Crystal & Symmetry & System & Functional & Remark & Volume [A^3/atom] & experimental value \\
\hline
Mo2VReTe8 & Imm2 & -2% biaxial strain in the (010) plane & r2SCAN+rVV10 & - & 25 & - \\
Ta$_2$Nb$_2$VN$_5$ (tantalum niobium vanadium nitride) & P$\bar{6}$m2, hexagonal & - & PET-OMAD-S (machine-learned potential) & - & 10 & - \\
V$_4$Ru$_8$Ga$_3$Si (vanadium ruthenium gallium silicide) & Pmmm, orthorhombic & under uniaxial strain of -1% in the [010] direction & DFT-r2SCAN & - & 13 & - \\
LaScRh2Te2 & P-4m2 & - & DFT-PBEsol & - & 23 & - \\
PdTe & F-43m & - & DFT-r2SCAN & - & 27 & PdTe (P63/mmc): volume = 21.17 Å³/atom (diffraction) \\
Na$_4$ZnP$_2$ (sodium zinc phosphide) & R$\bar{3}$m, rhombohedral & - & DFT-r2SCAN & - & 25 & - \\
Y$_5$ScPt$_3$Pd$_3$ intermetallic & Imm2, orthorhombic & - & DFT-r2SCAN & - & 21 & - \\
Nb3Si2 & P4/mbm & - & DFT-r2SCAN & - & 16 & - \\
PdFe intermetallic & Pm$\bar{3}$m, cubic & - & MACE-MPA-0 (machine-learned potential) & not the ground state & 14 & - \\
Ta$_6$NbMo$_5$ intermetallic & Immm, orthorhombic & - & r2SCAN+rVV10 & - & 17 & - \\
RbNaAg$_2$Se$_2$ (rubidium sodium silver selenide) & C2/m, monoclinic & - & DFT-PBEsol & - & 33 & - \\
BaNi$_4$O$_8$ (barium nickel oxide) & R$\bar{3}$m, rhombohedral & - & SevenNet-l3i5 (machine-learned potential) & - & 14 & - \\